{"compound": "monoclinic TiCrTe4", "space_group": "C2/m", "method": "rev-vdW-DF2", "average spacing between neighboring layers [angstrom]": 6.439}
{"compound": "orthorhombic ordered TlSe0.125S0.5Te0.375", "space_group": "Cmm2", "system": "neutral selenium antisite on the tellurium site (SeTe) (site 2 of 2), 32-atom cell, μi = μi(pure element)", "method": "PET-OMat-S (machine-learned potential)", "E_f [eV]": -0.21}
{"compound": "hexagonal CrSn2", "space_group": "P6422", "system": "(0001) slab, 9.9 Å thin film", "method": "DFT-PBEsol", "total magnetic moment per atom [μB per atom]": 1.02}
{"compound": "orthorhombic ordered Cd0.5Zn0.5Te0.75Se0.25", "space_group": "Fmm2", "method": "DFT-PBE", "mh* (harmonic average over directions) [m_e]": 0.149, "highest Γ-point phonon frequency of the simulation cell [1/cm]": 175.8, "mixing energy relative to CdZnTe2 and CdZnSe2 in the P-4m2 structure [meV/atom]": 8.319}
{"compound": "tetragonal CoNiSi4", "space_group": "P4/mmm", "method": "DFT (LDA)", "density of states within about 0.2 eV of the Fermi energy [states/eV per atom]": 0.205}
{"compound": "tetragonal ordered BaZr0.5Ti0.5O3", "space_group": "P4mm", "system": "neutral barium antisite on the zirconium site (BaZr), 40-atom cell, μi = μi(pure element)", "method": "DFT (LDA)", "remark": "doubtful", "E_f [eV]": 10.16}
{"compound": "orthorhombic ordered VTa0.5Nb0.5O4", "space_group": "C222", "method": "DFT-PBEsol", "atomic volume [Å³/atom]": 12.0}
{"compound": "tetragonal BTO", "space_group": "P4mm", "experimental value": "a = 3.995, c = 4.034 Å (tetragonal, phase stable 278-393 K)", "method": "DFT-PBEsol", "unit cell dimension a [angstrom]": 3.967, "lattice parameter c [angstrom]": 4.070}
{"compound": "rhombohedral ordered CdSe0.2Te0.8", "space_group": "R3m", "system": "substitutional arsenic impurity at the tellurium site (AsTe) (site 1 of 4), substituted fraction x = 1/16", "method": "DFT-PBE", "unit cell dimension a [angstrom]": 4.596, "lattice parameter c [angstrom]": 56.58, "avg. dopant–NN distance (4 neighbors) [angstrom]": 2.631, "relative change in volume per atom [%]": -1.158}
{"compound": "trigonal TiSnS3Se", "space_group": "P3m1", "system": "neutral vacancy on the sulfur sublattice (VS) (site 1 of 3), biaxially strained by +1.6% in the (0001) plane, supercell of 24 atoms, pure-element chemical potentials", "method": "MACE-MPA-0+D3(BJ) (machine-learned potential)", "remark": "doubtful: the cells may differ in a second way, such as a distortion that only some of them made, so their differences needn't come from the stated change", "E_f [eV]": 1.86}
{"compound": "rhombohedral PtCoOSe", "space_group": "R3m", "system": "(11-20) slab, 4.7 Å thin film", "method": "DFT-PBE", "work function Φ [eV]": 5.02}
{"compound": "r-boron nitride", "space_group": "R3m", "system": "atomically thin sheet, 2 ML", "experimental value": "BN (cubic, F-43m): electron affinity -0.3 eV", "method": "r2SCAN+rVV10", "remark": "doubtful", "electron affinity [eV]": 0.93}
{"compound": "trigonal gallium(III) arsenide", "space_group": "P3m1", "system": "substitutional phosphorus impurity at the arsenic site (PAs), substituted fraction x = 1/18", "method": "SevenNet-0 (machine-learned potential)", "energy of substitution [eV]": -0.16}
{"compound": "monoclinic MnSbS2Br", "space_group": "C2/m", "system": "(010) slab, 5.7 Å thin film", "method": "DFT-PBEsol", "specific surface energy [J/m^2]": 0.57}
{"compound": "cubic strontium fluoride", "space_group": "Fm-3m", "system": "(111) slab, 13.5 Å thin film", "method": "rev-vdW-DF2", "electron affinity [eV]": 1.68}
{"compound": "ilmenite-type lithium tantalate", "space_group": "R-3", "experimental value": "LiTaO3 (R3c): density 7450 kg/m³ (single crystal, trigonal 3m)", "method": "DFT-PBE", "unit cell dimension a [angstrom]": 5.246, "lattice parameter c [angstrom]": 14.45, "volumetric mass density [g/cc]": 6.824, "average distance from each atom to its closest neighbor [angstrom]": 1.965, "minimum interatomic distance [angstrom]": 1.916}
{"compound": "BiSbSe3", "space_group": "R3m", "system": "sheet, 2 layers", "method": "r2SCAN+D3(BJ)", "remark": "doubtful", "VBM depth below vacuum [eV]": 5.46}
{"compound": "orthorhombic Y2PBrCl2", "space_group": "Pmmm", "method": "DFT-PBEsol", "average bond length from Br to its 2 closest atoms [angstrom]": 2.693}
{"compound": "trigonal ordered Hg0.5Zn0.5S", "space_group": "P3m1", "method": "DFT-PBEsol", "mh* (harmonic average over directions) [m_e]": 0.173, "G_VRH [GPa]": 22.31, "E_VRH [GPa]": 60.20, "C11 [GPa]": 91.12, "C12 [GPa]": 50.83}
{"compound": "InGa4Sb5", "space_group": "R3m", "system": "(11-20) surface, 4.4 Å film", "method": "RPBE", "calculated smallest valence-to-conduction band gap at the same k-point [eV]": 1.452}
{"compound": "orthorhombic MnCoPdNi", "space_group": "Pmmm", "method": "DFT-PBE", "unit cell dimension a [angstrom]": 3.676, "lattice parameter b [angstrom]": 3.714, "lattice parameter c [angstrom]": 3.722}
{"compound": "orthorhombic ordered WSi0.5Ge1.5", "space_group": "Amm2", "system": "(010) slab, 4.7 Å thin film", "method": "DFT-PBE", "work function Φ [eV]": 4.74}
{"compound": "trigonal Hf6O", "space_group": "P-31c", "system": "substitutional carbon impurity at the oxygen site (CO), substituted fraction x = 1/6", "method": "DFT-PBEsol", "density of states within about 0.4 eV of the Fermi energy [states/eV per atom]": 0.604}
{"compound": "defect stannite zinc thiogallate", "system": "(101) slab, 4.7 Å thin film", "method": "HSE06@PBE", "calculated Eg [eV]": 3.34}
{"compound": "cubic Zr4CN3", "space_group": "Pm-3m", "method": "DFT-PBEsol", "atomic volume [Å³/atom]": 12.0}
{"compound": "YTaO4", "space_group": "P21", "system": "(100) surface, 5.1 Å film", "method": "DFT (r2SCAN)", "specific surface energy [J/m^2]": 1.22}
{"compound": "1T-tin(IV) selenide", "system": "atomically thin sheet, 1-layer", "method": "r2SCAN+D3(BJ)", "conduction-band effective mass [m_e]": 0.32}
{"compound": "tetragonal LuB2C2", "space_group": "P4/mbm", "experimental value": "volume 9.76 Å³/atom (diffraction)", "method": "DFT-PBEsol", "atomic volume [Å³/atom]": 9.5}
{"compound": "orthorhombic MnVO4", "space_group": "Cmmm", "method": "DFT-PBEsol", "density of states within about 0.4 eV of the Fermi energy [states/eV per atom]": 0.442, "spin polarization near the Fermi level [%]": -18.12, "largest local magnetic moment (spin contribution) [μB]": 2.265}
{"compound": "W3Re", "space_group": "Immm", "system": "(010) surface, 6.6 Å film", "method": "WC", "density of states within about 0.2 eV of the Fermi energy [states/eV per atom]": 0.793}
{"compound": "orthorhombic CdZn5O6", "space_group": "Pmm2", "method": "DFT-PBE", "unit cell dimension a [angstrom]": 3.320, "lattice parameter b [angstrom]": 10.05, "lattice parameter c [angstrom]": 4.698}
{"compound": "hexagonal Ba2H3NO6", "space_group": "P-62m", "system": "neutral vacancy on the hydrogen sublattice (VH), 24-atom cell, μi = μi(pure element)", "method": "DFT-PBEsol", "E_f [eV]": 3.06}